First-principles data

KTlS5 [Cm] by DFT (r2SCAN) → lowest optical phonon at the zone centre (negative if imaginary) 40.06 cm⁻¹, mean electronic relative permittivity 4.633, long-wavelength refractive index (mean over directions) 2.152
HfNb2VC4 [I4/mmm] by PET-MAD-S 1.6 (machine-learned potential) → shear modulus (Hill average) 170.1 GPa, Young's modulus (Hill average) 418.5 GPa, elastic constant C11 576.8 GPa, elastic constant C12 105.1 GPa, elastic constant C13 90.26 GPa, elastic constant C33 598.5 GPa
ordered Sn0.5Ge0.25Si0.25 [P-6m2] by DFT (LDA) (remark: without LO-TO splitting) → top optical phonon 439 cm-1
GaAlS2Se [Cm], -2.4% uniaxial strain along [010] by DFT (PBEsol) → energy relative to the unstrained cell 4.047 meV/atom, uniaxial stress, positive in tension -2.371 GPa
ZrRhPdAu [Pmmm] by hybrid DFT (HSE06) → density of states within about 0.2 eV of the Fermi level 0.127 states/eV per atom
Zr3Ge3Ta2C2 [Fmmm] by PET-MAD-S 1.6 (machine-learned potential) → energy of formation 0.29 eV/atom
LaNi3Cu2 [P6/mmm] by N12 → theoretical band gap 0.00 eV; vs expt.: band gap 0 eV (Haucke compound, a metal, no gap)
SrMgIn4Pd2 [Immm] by SevenNet-0 (machine-learned potential) → energy of formation -0.52 eV/atom
ordered Sn0.4Si0.6 [R-3m] by r2SCAN+rVV10 → energy of formation 0.14 eV/atom
Be4ZnCdSe6 [P1] by DFT (r2SCAN) → energy of formation -0.86 eV/atom
Sr3SSe2 [Immm] by DFT (LDA) → volume 27.9 Å³/atom
Sr2FeCuO6 [R-3] by MACE-MPA-0 (machine-learned potential) (remark: doubtful) → shear modulus (Hill average) 60.90 GPa, Young's modulus (Hill average) 156.0 GPa, elastic constant C11 200.8 GPa, elastic constant C12 78.76 GPa, elastic constant C13 76.02 GPa, elastic constant C33 204.5 GPa
Sc2TiAlN [P4/mmm] by PBEsol+DMFT → largest lasting moment of a d shell in the paramagnet 0.242 μB, largest instantaneous moment of a d shell 1.602 μB, mass enhancement of the quasiparticles 1.161
Nb6WAl [Pm-3] by WC → density of states within about 0.2 eV of the Fermi level 0.786 states/eV per atom
wolframite-type ScTaO4 [P2/c], -0.75% biaxial strain in the (010) plane by DFT (r2SCAN) → energy relative to the unstrained cell 1.389 meV/atom, mean in-plane stress, positive in tension -2.556 GPa
MgSnP2 [I-42d] by DFT (PBEsol) → theoretical band gap 1.25 eV
BiSBr (bismuth thiobromide) [P3m1] by SevenNet-0+D3(BJ) (machine-learned potential) → volume 29.1 Å³/atom; vs expt.: BiSBr (Pnma): volume 26.00 Å³/atom (diffraction)
Y2Fe4Si3Ge [Amm2] by PET-OMat-S (machine-learned potential) → energy of formation -0.63 eV/atom
ZrAu2 [I4/mmm] by PET-OMAD-S (machine-learned potential) (remark: without LO-TO splitting) → top optical phonon 176 cm-1
CdAlSbS [R3m] by MS-PBEl → energy of formation -0.45 eV/atom
Rb2CdZnF6 [Fm-3m] by PET-MAD-S 1.6 (machine-learned potential) → lowest optical phonon at the zone centre (negative if imaginary) 71.62 cm⁻¹, mean lattice thermal conductivity at 300 K 1.998 W/(m K), mean lattice thermal conductivity at 300 K with a single isotope of each element 2.004 W/(m K)
TaIrAl [I4mm] by SOGGA → energy of formation -0.60 eV/atom
NaAsTe2 [R3m] by DFT (PBEsol) → elastic constant C13 20.49 GPa, elastic constant C33 56.93 GPa, elastic constant C44 11.39 GPa, Poisson's ratio (Hill average) 0.298, longitudinal speed of sound in a polycrystal 3.333 km/s, transverse speed of sound in a polycrystal 1.787 km/s
ReB3 [R-3m] by hybrid DFT (HSE06) → volume 9.0 Å³/atom